Calculated properties

[M06] K2In2S3Te [C2]: calculated bandgap energy = 3.24 eV
[ωB97X] ScHfTaO6 [P-31c], biaxially strained by -2.25% in the (0001) plane: calculated bandgap energy = 10.46 eV
[DFT-HSE06] CrZn3 [I4/mmm]: calculated bandgap energy = 0.00 eV
[HSEsol] Ga2SbPAs2 [Imm2]: calculated bandgap energy = 0.00 eV
[DFT-HSE06] PtPd2Au [P4/mmm], +3% biaxial strain in the (001) plane, other dimensions held: calculated bandgap energy = 0.00 eV
[r2SCAN+D3(BJ)-ATM] Y6In3O2 [I4/mmm], biaxially strained by +0.8% in the (001) plane: calculated bandgap energy = 0.00 eV
[rev-vdW-DF2] GaBiO [R-3m]: calculated bandgap energy = 0.00 eV
[HSEsol] Ba2SrZr2PbO9 [P-3m1]: calculated bandgap energy = 4.61 eV
[B1WC] MgBe3Se4 [P-43m], biaxially strained by -1.5% in the (001) plane: calculated bandgap energy = 3.44 eV
[TPSS] IrAuS4 [P2/m], biaxially strained by +1.5% in the (001) plane: calculated bandgap energy = 0.66 eV
[B1WC] Y2CF2 [P-3m1]: calculated bandgap energy = 2.01 eV
[DFT-HSE06] Mn2Ru5RhGa4 [Cm], +1% biaxial strain in the (010) plane (remark: not the ground state): calculated bandgap energy = 0.00 eV
[DFT-PBEsol] V2Nb2O7 [C2/m]: calculated bandgap energy = 0.00 eV
[GW (G₀W₀@r2SCAN)] Pb2SeTe [P4/mmm]: calculated bandgap energy = 0.55 eV; vs measured: PbSe0.5Te0.5 (alloy, Fm-3m): band gap 0.3 eV (300 K, optical gap)
[HSEsol] LaTaN2O [Fmmm], relaxed from Fmmm: calculated bandgap energy = 1.56 eV; vs measured: LaTaN2O (perovskite): optical gap 2.0 eV (powder, 298 K, diffuse reflectance onset)
[DFT-HSE06] Cs2TeO3 [P321]: calculated bandgap energy = 4.68 eV